Simulation summary

Co₅Ru₃Si₂Ge₂ [No. 25] / DFT-PBE / volume 12.3 Å³/atom
Na2O [Pn-3m] / MACE-MPA-0 (machine-learned potential) / volume 21.1 Å³/atom [lab value: Na2O (Fm-3m): volume = 14.25 Å³/atom (diffraction)]
L12 VPt₃, -1% equibiaxial strain in (111) / DFT-PBE / volume 14.8 Å³/atom [lab value: unstrained VPt3 (Pm-3m): volume = 14.49 Å³/atom (diffraction)]
InPbSe2 [P4/mmm] / AM05 / volume 26.9 Å³/atom